MgZnO2 [R-3m] / PW91 / volume 10 Å³/atom
diamond-cubic germanium [Fd-3m, cubic] / PBEsol (remark: without LO-TO splitting) / top optical phonon 285 cm-1; vs expt.: highest zone-centre phonon = 301 cm⁻¹ (Raman spectroscopy)
MoMnO4 [Cmmm, orthorhombic], at 5 GPa / rSCAN / net moment 0.6 μB/atom
Ge2SnS2Se [Imm2, orthorhombic] / PBEsol / density 5.225 g/cm³ / mean distance to the nearest neighbour 2.668 Å / lattice constant a 3.902 Å / lattice constant b 5.570 Å / lattice constant c 11.90 Å / mean distance from the Ge site to its 6 nearest neighbours 2.756 Å
ReWS2Se2 [P-6m2, hexagonal], -2% uniaxial strain along [1-100] / PBE+D3(BJ) / volume 18 Å³/atom
ZnSe [P63mc], on the lattice of ZnS / SevenNet-0 (machine-learned potential) / bulk modulus 106 GPa; vs expt.: unstrained ZnSe (F-43m): bulk modulus = 59 GPa (polycrystal, 298 K)
FePt2Ni9 [P4/mmm, tetragonal] / LDA / density of states within about 0.4 eV of the Fermi level 1.322 states/eV per atom / spin polarisation near the Fermi level -53.92 % / largest spin moment on one atom 2.857 μB
zirconium germanate [P-4m2, tetragonal] / PBE (remark: doubtful: it includes the strain energy of another functional's geometry) / energy of formation -2.2 eV/atom
KCuH2O2 [C2, monoclinic], at 2.5 GPa / HSE06 / theoretical band gap 4.2 eV
C3Si2 [R3m, rhombohedral] / MEAM (force field) / volume 9 Å³/atom
Zn2SSe [P3m1, trigonal], +2% biaxial strain in the (0001) plane / PBEsol / volume 21 Å³/atom
Pt2Pd3Ge2Si3 [P3m1], at 2.5 GPa / PBEsol / density of states within about 0.2 eV of the Fermi level 0.395 states/eV per atom
MnZn6 [Cmmm, orthorhombic] / PBEsol / density of states within about 0.4 eV of the Fermi level 0.484 states/eV per atom / spin polarisation near the Fermi level -33.31 % / largest spin moment on one atom 2.672 μB
Sr2HfTiO6 [P4/mmm], +4.5% biaxial strain in the (110) plane, other dimensions held / PBEsol / mean electron mass 0.73 m_e
HfZrGe2O8 [C2/m, monoclinic] / AM05 / mean electron mass 0.33 m_e
Sr2TiRuO6 [I4/m] / PBE / energy of formation -2.5 eV/atom
Cs2CuBiCl6 [P4/mmm, tetragonal] / PBEsol / volume 29 Å³/atom
Be3CdO4 [Pm], on the lattice of Be3ZnO4 / HSE06@PBE / theoretical band gap 4.3 eV
ZrCoBi [F-43m] / GW (G0W0@PBE) / theoretical smallest direct gap 1.790 eV
calcium chloride [Fm-3m, cubic], +1% biaxial strain in the (001) plane / PBEsol / energy relative to the unstrained cell 1.558 meV/atom / mean in-plane stress, positive in tension 1.032 GPa
Ba3ZrTi2O9 [P4/mmm] / LAK / theoretical smallest direct gap 2.514 eV
FeSbS4 [Cmmm, orthorhombic] / PBE / volume 20 Å³/atom
TiVO3 [R3c, rhombohedral], -0.8% biaxial strain in the (11-20) plane / PBE / net moment 0.6 μB/atom
CdHgSTe [P3m1, trigonal], +1.6% biaxial strain in the (0001) plane, other dimensions held / PET-OMat-S+D3(BJ) (machine-learned potential) / lowest optical phonon at the zone centre (negative if imaginary) 16.17 cm⁻¹
HgZn3SeSTe2 [Cm, monoclinic] / PET-OMat-S (machine-learned potential) (remark: without LO-TO splitting) / top optical phonon 251 cm-1
MgSnP2 [Ima2, orthorhombic] / PBE / density 2.741 g/cm³ / mean distance to the nearest neighbour 2.493 Å / lattice constant a 7.239 Å / lattice constant b 9.984 Å / lattice constant c 6.871 Å / mean distance from the P site to its first shell of neighbours 2.520 Å
Sn4S7Se [Pm, monoclinic], -3% uniaxial strain along [100] / SevenNet-l3i5+D3(BJ) (machine-learned potential) / energy relative to the unstrained cell 6.374 meV/atom / uniaxial stress, positive in tension -2.925 GPa
Sn3Ge2SiN8 [C2/m, monoclinic], +2% uniaxial strain along [001] / PET-OMat-S (machine-learned potential) / volume 12 Å³/atom
cubic calcium titanate / PBEsol (remark: without LO-TO splitting) / top optical phonon 589 cm-1
CdGePBi [R3m, rhombohedral] / PBEsol / mean Fermi velocity 8.824 10⁵ m/s
InAuO [P-42m], at 2 GPa / SevenNet-l3i5 (machine-learned potential) / volume 19 Å³/atom
MnFe2Ni3 [P4/mmm, tetragonal] / MACE-MPA-0 (machine-learned potential) / volume 12 Å³/atom